We ran RPBE on AsMn$_{2}$N (No. 187) and found that its net magnetic moment is 0.88 μB/atom.

We ran LDA on nickel thiogallate (NiGa$_{2}$S$_{4}$) (No. 12) (+1.5% uniaxial deformation along [010], cell otherwise fixed) and found that its net magnetic moment is 0.00 μB/atom.

We ran PBE on TiVO4 (Cmmm) (-0.8% biaxial strain in the (100) plane) and found that its net magnetic moment is 0.17 μB/atom.

When BiCrO$_{6}$V (No. 102) is calculated with r2SCAN, the net magnetic moment is 0.00 μB/atom.

As measured, unstrained CrSb2 (I4/mcm) has a saturation moment per atom of 0.4 μB (saturation moment). When chromium diantimonide (CrSb$_{2}$) (No. 43) (biaxially strained by -1.5% in the (010) plane) is calculated with PBE, the net magnetic moment is 0.00 μB/atom.

As measured, unstrained Co (hcp, P63/mmc) has a saturation moment per atom of 1.7 μB. When hcp cobalt metal (biaxially strained by +3.6% in the (0001) plane) is calculated with LDA, the net magnetic moment is 1.56 μB/atom.

Experimentally, Fe (Im-3m) has a saturation moment per atom of 2.216 μB (extrapolated to 0 K). We ran PBEsol on Fe (P4132) and found that its net magnetic moment is 1.62 μB/atom.

We ran BLYP on CoFe$_{2}$Pd$_{5}$ (No. 123) (biaxially strained by -0.75% in the (100) plane) and found that its net magnetic moment is 1.20 μB/atom.

We ran r2SCAN on rubidium iron tetrafluoride (RbFeF$_{4}$) (No. 123) (biaxially strained by +3% in the (001) plane) and found that its net magnetic moment is 0.00 μB/atom.

When Mn4P (Pm-3m) is calculated with HSE06 (remark: not the ground state), the net magnetic moment is 3.07 μB/atom.

When neodymium oxyselenide (Nd$_{2}$O$_{2}$Se) (No. 164) (biaxially strained by +2% in the (0001) plane) is calculated with PBE, the net magnetic moment is 1.20 μB/atom.

When S$_{4}$VZr (No. 187) (biaxially strained by +1% in the (0001) plane) is calculated with PBE+D3(BJ), the net magnetic moment is 0.13 μB/atom.

We ran LDA on As$_{2}$Cl$_{2}$SnV (No. 10) (P = 1 GPa) and found that its net magnetic moment is 0.07 μB/atom.

When BrMn$_{2}$P (No. 156) is calculated with PBEsol (remark: not the ground state), the net magnetic moment is 1.76 μB/atom.

We ran vdW-DF-cx on FeAl (Pm-3m) and found that its net magnetic moment is 0.35 μB/atom.

When Co$_{2}$Fe$_{6}$Ni$_{3}$Pt (No. 6) (biaxially strained by -1.2% in the (001) plane) is calculated with PBE, the net magnetic moment is 1.77 μB/atom.

When F$_{8}$MnNi$_{3}$ (No. 10) (biaxially strained by -0.8% in the (001) plane) is calculated with LDA+U, the net magnetic moment is 0.25 μB/atom.

When La2MnAlO6 (P4/mmm) is calculated with PW91 (remark: doubtful), the net magnetic moment is 0.35 μB/atom.

When TaNb4VN6 (P4/mmm) (at 5 GPa) is calculated with PBEsol, the net magnetic moment is 0.06 μB/atom.

In the lab, Fe3C (Pnma) shows a saturation moment per atom of 1.2 μB (cementite, 291 K, average per Fe atom at 18 C). When cementite (triiron carbide) is calculated with LDA, the net magnetic moment is 1.47 μB/atom.

We ran r2SCAN on Co$_{3}$Cu$_{3}$NiZn (No. 187) and found that its net magnetic moment is 0.71 μB/atom.

We ran PBE on Se$_{3}$Te$_{3}$VZr$_{2}$ (No. 156) and found that its net magnetic moment is 0.13 μB/atom.

As measured, Ni3Fe (Cu3Au type, Pm-3m) has a saturation moment per atom of 1.2 μB (0 K, ordered state). We ran r2SCAN on Ni3Fe (R-3m) and found that its net magnetic moment is 1.22 μB/atom.

When F$_{5}$NaV (No. 62) is calculated with PBE+U, the net magnetic moment is 0.14 μB/atom.